Mg3Zn [P63/mmc] by r2SCAN meta-GGA => crystal density 2.94 g/cc, energy relative to competing phases 24 meV/atom, cohesive energy per atom 1.69 eV atom⁻¹, N(E_F) 0.29 per eV per atom [lab value: Mg3Zn (amorphous): density = 2.65 g/cm³ (metallic glass)]
ThSb (thorium monoantimonide) [Fm-3m] by r2SCAN+rVV10 => magnetic moment per atom 0.00 Bohr magnetons per atom
K₃GaF₆ (tripotassium hexafluorogallate) [Fm-3m] by r2SCAN, of the electrons alone, at long wavelengths => optical index n 1.400, Δn 0.000
FeBi₂ intermetallic [I4/mcm] by r2SCAN meta-GGA => atomic volume 23.9 A^3/atom
Cd₃BeTe₄ (cadmium beryllium telluride) [P-43m] by r2SCAN+rVV10 (remark: without LO-TO splitting) => highest optical phonon frequency at Γ 394 cm⁻¹
ScOBr [P4/nmm] by r2SCAN+D4, averaged at 300 K => direction-averaged hole mass 1.04 m_e
LaCuCdP2 [P3m1] by BEEF-vdW => crystal density 5.70 g/cc
LiLa2NbO6 [P21/c] by r2SCAN meta-GGA => calculated bandgap energy 3.95 eV
half-Heusler RhZrSb by r2SCAN+rVV10, harmonic => maximum phonon frequency (r2SCAN) 250 cm⁻¹, largest imaginary phonon frequency (r2SCAN, given as negative, 0 if none) 0 cm⁻¹, lowest Γ-point optical phonon frequency (r2SCAN, negative if imaginary) 187 cm⁻¹, r2SCAN Sb-projected mean phonon frequency ⟨ω⟩ 153 cm⁻¹, r2SCAN rms vibrational amplitude of Sb per Cartesian direction at 0 K 0.032 Å, r²SCAN average force constant of antimony 182 N/m
hcp Mg [P63/mmc] by r2SCAN meta-GGA => unscreened plasma frequency ω_p from the r²SCAN functional 7.38 eV, r2SCAN resistivity of a square wire of width 8 nm at room temperature 13.4 μΩ-cm, ρ_ph(77 K) from Ziman's formula with r2SCAN 0.52 μΩ-cm, phonon-limited (1/ρ)(dρ/dT) at room temperature from r2SCAN 0.376 % per K, Drude mean free time of electrons at room temperature from the r2SCAN functional 21.7 fs, resistivity anisotropy ρ_max/ρ_min 1.19
ZnSe (zinc monoselenide) by r2SCAN+rVV10 => crystal density 5.34 g/cc, energy relative to competing phases -494 meV/atom, cohesive energy per atom 3.02 eV atom⁻¹ [lab value: density = 5.263 g/cm³ (stilleite, cubic, 298 K, X-ray cell volume), cohesive energy = 119.2 kcal/mol (atomization energy per formula unit)]
LiBaSb [P63/mmc] by r2SCAN meta-GGA => formation energy -1.15 eV atom⁻¹
ZrBeSi [P63/mmc] by DFT (PBEsol) => λ_ep⟨(ħω)²⟩ 186 meV², electron-phonon-coupling-weighted log-average phonon energy 29.2 meV
KLiO [P4/nmm] by r2SCAN meta-GGA => magnetic moment per atom 0.00 Bohr magnetons per atom
elpasolite AlKCs₂F₆ by HSE06 hybrid DFT => calculated bandgap energy 9.20 eV
gamma-TiAl [P4/mmm] by PBEsol with the coupling to phonons => electronic heat capacity coefficient γ_el 5.87 mJ/(mol K²)
trigonal rubidium hexafluorogermanate, gap: own, wavelength: 589, thickness: 500 by r2SCAN with independent particles and r2SCAN's gap => ε_∞ (IPA) 2.17
K₂AgTaS₄ (potassium silver tantalum sulfide) [Fddd] by DD-r2SCANH with spin-orbit coupling => smallest vertical gap relative to the band gap E_g, both from DD-r2SCANH 0.00 eV
ThRhSb (thorium rhodium antimonide) [F-43m] by r2SCAN+rVV10 => magnetic moment per atom 0.00 Bohr magnetons per atom
Al (aluminium) by r2SCAN meta-GGA => atomic volume 15.9 A^3/atom [lab value: volume = 16.60 Å³/atom (diffraction)]
ThPt2Si2 [P4/nmm] by r2SCAN meta-GGA => atomic volume 17.9 A^3/atom
trigonal potassium germanium fluoride by HSE06, on the structure from r2SCAN+rVV10 => ion-clamped dielectric constant from the HSE06 hybrid functional 2.02
Cs2LiLuCl6 [Fm-3m] by HSE06 hybrid DFT => calculated bandgap energy 6.72 eV
KGaSi (potassium gallium silicide) [P6₃/mmc] by r2SCAN+rVV10 => magnetic moment per atom 0.00 Bohr magnetons per atom